Simulation summary

Pd3CuZn4 (P4/mmm) by r2SCAN => atomic volume 13.6 Å^3/atom
Cs2ThMo3O12 (No. 58) by r2SCAN => atomic volume 19.4 Å^3/atom; vs measured: volume 19.08 Å³/atom (293 K, diffraction)